r2SCAN gives the (11-20) face of Ti₄InSiC₂ (No. 187) (7.7 Å thick layer) a WF of 3.3 eV.
v2-sregTM gives Ce₃TiSb₅ (No. 193) a near-Fermi-level density of states (DOS, window half-width ≈ 0.4 eV) of 1.087 states/eV per atom, a spin polarization near E_F of 60.19 % and a maximum local spin moment of 0.809 μ_B. As measured, Ce3TiSb5 (P63/mcm) has an ordered moment of 2.15 μB (for Ce, 1.5 K, neutron powder diffraction).
LDA predicts that the (110) face of BeGeSb₂ (No. 122) (10.3 Å thick layer) has a WF of 4.9 eV.
PBEsol gives the (11-20) surface of Ti2AgAl3 (P3m1) (8.7 Å film) a surface energy of 1.5 J/m^2.
r2SCAN predicts that the (11-20) face of La₃Bi₂Te (No. 164) (4.6 Å thick layer) has a WF of 3.0 eV.
r2SCAN gives Ag₄GeSb₃ (No. 221) a calculated energy gap of 0.0 eV.
HSE06 predicts that C substituting for P in YCo2SiP (I4mm) (1 in 5) (remark: doubtful: the cells may be in different spin or electronic states, so their differences needn't come from the stated change) has a near-Fermi-level density of states (DOS, window half-width ≈ 0.4 eV) of 0.227 states/eV per atom, a spin polarization near E_F of 7.03 %, a total spin magnetic moment of the cell of 12.73 μ_B and a maximum local spin moment of 1.468 μ_B.
PBEsol gives an iodine substitutional on tellurium (I(Te)) (site 1 of 2) in Y₈GeP₃Te₄ (No. 166) (1 out of 8) a near-Fermi-level density of states (DOS, window half-width ≈ 0.4 eV) of 0.341 states/eV per atom.
r2SCAN+D3(BJ) gives a sheet of Nb2MoTe6 (C2/m) (2 layers) a WF of 4.9 eV.
r2SCAN predicts that a strontium substitutional on yttrium (Sr(Y)) in YAg₂Si₂ (No. 139) (1 out of 5) has a near-Fermi-level density of states (DOS, window half-width ≈ 0.4 eV) of 0.226 states/eV per atom.
MACE-MPA-0+D3(BJ) (machine-learned potential) gives a neutral Y vacancy (site 2 of 2) in Y2ScInN4 (Pmm2) (32-atom cell, from the pure elements) an E_form of 7.3 eV.
r2SCAN predicts that the neutral barium vacancy (V(Ba)) (6-fold site) in Ba₂Ta₂O₇ (No. 63) (cell size N_atoms = 44) has an average displacement of first-nearest-neighbor atoms away from the defect site of 0.019 Å and a maximum host-atom displacement Δr_max of 0.137 Å.